DFT results

formula & symmetry & case & functional & remark & calculated bandgap energy [eV] & experiment \\
\hline
Cd2GeO4 & I-42m & - & evGW0@r2SCAN & - & 3.47 & Cd2GeO4 (amorphous): optical gap 3.4 eV \\
Sc3RuAl2 & P4/mmm & - & HSE & - & 0.00 & - \\
In2Al2P3Sb & No. 25 & - & SCAN & - & 0.60 & - \\
FeAsS & P21/c & at 1.5 GPa & AM05 & - & 0.67 & FeAsS (P21/c) at ambient pressure: band gap 0.78 eV \\
TaZnGaMg & No. 119 & lattice fixed to that of TaZnGaAl & HSE & - & 0.00 & - \\
BaSrMgAs2 & No. 36 & under 0.5 GPa & HSE & - & 1.52 & - \\
B1 CdS & - & +2% equibiaxial strain in (001) & evGW@r2SCAN & - & 1.15 & unstrained CdS (P63mc): band gap 2.58 eV (at 1.3 K) \\
Ga2Al2PSb3 & No. 38 & - & HSE & - & 0.29 & - \\
TaFe2In & No. 225 & - & HSE12s & - & 1.94 & - \\
ordered NaBr0.5Cl0.5 & No. 123 & 1/1 SL & SCAN0 & - & 7.03 & - \\
CoCN2 & No. 194 & - & HSE & doubtful: the cells may be in different spin or electronic states, so their differences needn't come from the stated change & 0.00 & - \\
rock-salt CaTe & Fm-3m & -2.4% biaxial strain in the (001) plane & PBEsol0 & - & 2.71 & unstrained CaTe (Fm-3m): optical gap 4.1 eV \\
RbNaTeCl6 & No. 149 & lattice fixed to that of RbNaTeBr6 & HSE & - & 3.94 & - \\
Ta2V3Re & No. 166 & - & HSE & - & 0.00 & - \\
Ga5AlP4As2 & No. 156 & -2% uniaxial strain parallel to [11-20] & M06-SX & - & 0.96 & - \\
zinc-blende ZnTe & - & - & DD-r2SCANH & - & 2.50 & band gap 2.26 eV \\